DFT results

[EAM (force field)] AuNi6Al in P4/mmm (remark: without LO-TO splitting): maximum zone-center phonon frequency (no LO-TO splitting) = 315 cm^-1
[PBE] trigonal Ge₃C in P3m1, No. 156 (remark: without LO-TO splitting): maximum zone-center phonon frequency (no LO-TO splitting) = 597 cm^-1
[GFN1-xTB (tight binding)] cubic Al₄AsP₃ in P4̄3m, No. 215, (111) in-plane biaxial strain of -0.75% (remark: without LO-TO splitting): maximum zone-center phonon frequency (no LO-TO splitting) = 389 cm^-1
[PET-OMat-S (machine-learned potential)] orthorhombic HfZr₂TaSi₄ in Pmm2, No. 25 (remark: without LO-TO splitting): maximum zone-center phonon frequency (no LO-TO splitting) = 372 cm^-1
[LDA] rhombohedral ScSbSe₃ in R3m, No. 160 (remark: without LO-TO splitting): maximum zone-center phonon frequency (no LO-TO splitting) = 273 cm^-1
[PBEsol] ZnTe in P6422, +2.25% biaxial strain in the (0001) plane (remark: without LO-TO splitting): maximum zone-center phonon frequency (no LO-TO splitting) = 197 cm^-1 [measured: unstrained ZnTe (F-43m): highest zone-centre phonon = 176.8 cm⁻¹ (inelastic neutron scattering at room temperature)]
[SevenNet-l3i5+D3(BJ) (machine-learned potential)] monoclinic GeC₃O₈ in C2, No. 5 (remark: without LO-TO splitting): maximum zone-center phonon frequency (no LO-TO splitting) = 1174 cm^-1
[PBE] AuSn3 in Fm-3m (remark: without LO-TO splitting): maximum zone-center phonon frequency (no LO-TO splitting) = 87 cm^-1
[PBEsol] L10 FePt in P4/mmm, No. 123 (remark: without LO-TO splitting): maximum zone-center phonon frequency (no LO-TO splitting) = 239 cm^-1
[PBE] orthorhombic HfZr₂TiO₈ in Cmmm, No. 65, (001) in-plane biaxial strain of -2% (remark: without LO-TO splitting): maximum zone-center phonon frequency (no LO-TO splitting) = 801 cm^-1
[PBE] rhombohedral Al₂AsSb in R3m, No. 160, (0001) in-plane biaxial strain of +1.5% (remark: without LO-TO splitting): maximum zone-center phonon frequency (no LO-TO splitting) = 341 cm^-1
[rev-vdW-DF2] hexagonal MoZrSe₄ in P6̄m2, No. 187, (0001) in-plane biaxial strain of -2% (remark: without LO-TO splitting): maximum zone-center phonon frequency (no LO-TO splitting) = 327 cm^-1
[PBEsol] trigonal GaAlBN₃ in P3m1, No. 156, at a pressure of 7.5 GPa (remark: without LO-TO splitting): maximum zone-center phonon frequency (no LO-TO splitting) = 1106 cm^-1
[PBE+D3(BJ)] α-SnO in P4/nmm, No. 129, (100) in-plane biaxial strain of -1.6% (remark: without LO-TO splitting): maximum zone-center phonon frequency (no LO-TO splitting) = 452 cm^-1
[PBEsol] rock-salt ScBi in Fm-3m, +0.5% uniaxial strain along [111] (remark: without LO-TO splitting): maximum zone-center phonon frequency (no LO-TO splitting) = 197 cm^-1
[MACE-MPA-0 (machine-learned potential)] hexagonal LaMoGe₃ in P6₃/mmc, No. 194 (remark: without LO-TO splitting): maximum zone-center phonon frequency (no LO-TO splitting) = 256 cm^-1
[PBEsol] tetragonal Li₂SrSnS₄ in I4̄2m, No. 121, +1.2% uniaxial strain parallel to [100] (remark: without LO-TO splitting): maximum zone-center phonon frequency (no LO-TO splitting) = 373 cm^-1
[Vashishta (force field)] zinc-blende InP, uniaxially strained by +2.4% along [001], zero transverse strain (remark: without LO-TO splitting): maximum zone-center phonon frequency (no LO-TO splitting) = 302 cm^-1 [measured: unstrained InP (zinc blende, F-43m): highest zone-centre phonon = 305 cm⁻¹ (single crystal, 300 K, Raman scattering)]
[PET-OMat-S (machine-learned potential)] monoclinic CoPt₄Ni₃Si₈ in Pm, No. 6 (remark: without LO-TO splitting): maximum zone-center phonon frequency (no LO-TO splitting) = 433 cm^-1
[AM05] rhombohedral HgZnS₂ in R3m, No. 160 (remark: without LO-TO splitting): maximum zone-center phonon frequency (no LO-TO splitting) = 343 cm^-1
[PBEsol] Ca2H3PO6 in P-62m (remark: without LO-TO splitting): maximum zone-center phonon frequency (no LO-TO splitting) = 3729 cm^-1
[r2SCAN] hcp Pd in P63/mmc (remark: without LO-TO splitting): maximum zone-center phonon frequency (no LO-TO splitting) = 213 cm^-1
[PBEsol] trigonal Cd₂AsCl in P3m1, No. 156 (remark: without LO-TO splitting): maximum zone-center phonon frequency (no LO-TO splitting) = 214 cm^-1
[PET-OMAD-S (machine-learned potential)] Cd2SSe in P-4m2 (remark: without LO-TO splitting): maximum zone-center phonon frequency (no LO-TO splitting) = 248 cm^-1